Calculated properties

According to BLYP, Fe₄Co₄PtNi(010) (Amm2) (slab thickness = 7.2 Å) has a calculated energy gap of 0.0 eV.
According to HSE06, Sc₂Te₃(100) (Fddd) (slab thickness = 8.1 Å) has a ⟨dNN⟩ of 2.773 angstrom, a separation of the film's two opposite outermost atomic planes of 7.082 angstrom and a smallest interatomic separation of 2.683 angstrom.
According to PBEsol, Pt at the Ru position (Pt(Ru)) (16-fold site) in Cr₉Ru₄ (R-3m) (site fraction 1/16) has a near-Fermi-level density of states (DOS, window half-width ≈ 0.4 eV) of 1.067 states/eV per atom.
At the LDA level, Y6FeIn2 (P-62m) shows a near-Fermi-level density of states (DOS, window half-width ≈ 0.4 eV) of 1.376 states/eV per atom, a highest spin magnetic moment among all atomic sites of 0.336 Bohr magnetons and a spin polarisation near the Fermi level of -4.85 %.
At the DD-r²SCANH level, AgAlO₂ (Pna2₁) shows a calculated largest spacing between adjacent energy levels near the Fermi level of 3.526 eV and a calculated E_gap (HOMO-LUMO) of 3.526 eV. In the lab, AgAlO2 (Pna21) shows a band gap of 2.83 eV.
At the PBEsol level, the (100) surface of SnGe2 (I-4m2) (4.2 Å film, hydrogen-capped) shows an IP of 4.8 eV.
According to r2SCAN, a neutral vacant Pd site (Va(Pd)) in PdTe₂ (Pnma) (supercell of 24 atoms) has an average outward displacement of the defect's nearest neighbors of -0.012 angstrom and a largest displacement magnitude among host-lattice atoms of 0.116 angstrom.
At the v2-sregTM level, a (101) slab of CuInSn (≈11-Å-thick layer, film plane {111} in the underlying cubic frame, outermost In exchanged for Au) shows a work function of 4.5 eV.